| crystal | space group | system | observed | theory | remark | result |
|---|---|---|---|---|---|---|
| KInSbH | R3m | (11-20) surface, 9.1 Å film | - | MS-PBEl | - | CBM depth below vacuum 2.66 eV |
| potassium bismuth oxide (KBiO$_{2}$) | C2/c, monoclinic | (100) surface plane, 6.4-Å-thick slab | - | mTASK | - | ionization energy 4.62 eV |
| wolframite-type iron(II) molybdate | - | - | - | LDA | - | total magnetic moment per atom 0.67 μB per atom |
| ErCoIn5 | P4/mmm | - | - | r²SCAN | doubtful | density of electronic states g(E) within roughly 0.4 eV on either side of the Fermi level 0.655 states/eV per atom |
| Ag-Zn-In compound Ag$_{3}$Zn$_{3}$In | P6$_{3}$/m, hexagonal | - | - | GGA-PBEsol | without LO-TO splitting | top zone-centre optical mode 174 cm^-1 |
| GaSeS | P1 | neutral Se vacancy (2-fold site), 36-atom cell, from the pure elements | - | HSE | doubtful: it includes the strain energy of another functional's geometry | formation enthalpy 0.70 eV |
| europium iron oxide (EuFeO$_{3}$) | Pnma, orthorhombic | - | a = 5.593, b = 7.688, c = 5.377 Å (295 K, powder XRD, on the paper's own axes), density = 7.338 g/cm³ (single crystal, X-ray density, X-ray diffraction) | GGA-PBEsol | not the ground state | unit-cell edge length a 5.328 Å; length of lattice vector b 7.548 Å; c-axis lattice parameter 5.335 Å; D$_{calc}$ 7.918 g/cm³; average nearest-neighbor distance ⟨d$_{NN}$⟩ 2.008 Å; shortest nearest-neighbor distance 1.911 Å |
| CdCl2-type cadmium bromide | R-3m, rhombohedral | isolated sheet, number of layers: 1 | - | r2SCAN+D3(BJ) | - | cleaving energy 0.19 J/m² |
| La-Pt-Ga compound LaPt$_{6}$Ga$_{4}$ | P-6m2, hexagonal | neutral V$_\text{Pt}$ (11-fold site), 33 atoms/cell | - | r2SCAN+SOC | - | density of electronic states g(E) within roughly 0.4 eV on either side of the Fermi level 0.388 states/eV per atom |
| Sc-Pd-In compound Sc$_{3}$Pd$_{2}$In$_{3}$ | P-62m, hexagonal | neutral V$_\text{Pd}$, 24 atoms per supercell, pure elements as reference | - | WC | doubtful: it includes the strain energy of another functional's geometry | formation enthalpy 2.23 eV |
| Ti10PdSb5 | C2 | neutral Sb vacancy (next to 10 Ti), 32-atom cell, from the pure elements | - | r²SCAN | - | formation enthalpy 4.28 eV |
| Ge4Si | C2/m | - | - | r²SCAN | - | unit-cell edge length a 13.18 Å; length of lattice vector b 3.978 Å; c-axis lattice parameter 9.738 Å; D$_{calc}$ 4.762 g/cm³; average nearest-neighbor distance ⟨d$_{NN}$⟩ 2.414 Å; conventional-cell β 119.5 ° |
| Sr2CuO2ClI | I4mm | (100) surface, 7.9 Å film | - | HISS | - | density of electronic states g(E) within roughly 0.2 eV on either side of the Fermi level 0.120 states/eV per atom |
| Ga$_{2}$Al$_{3}$BN$_{6}$ | R3, rhombohedral | Fe$_\text{Ga}$ (site 2 of 2), 1 out of 8 | - | LDA | - | net spin magnetisation per cell 5 μ_B; highest spin magnetic moment among all atomic sites 3.855 μ_B |
| Ca-Ni-Ga compound CaNi$_{2}$Ga | P6$_{3}$/mmc, hexagonal | (10-10) surface plane, 10.6-Å-thick slab | - | HSE | doubtful: it includes the strain energy of another functional's geometry | surface energy σ 1.54 J/m² |
| Ta$_{2}$Nb$_{4}$As$_{3}$P$_{3}$ | Cm, monoclinic | neutral V$_\text{Nb}$ (site 4 of 4), 36 atoms/cell | - | PBEsol+DMFT | - | maximum dynamically screened moment of a d shell in the paramagnetic state 0.129 μ_B; maximum equal-time d-shell moment 1.724 μ_B |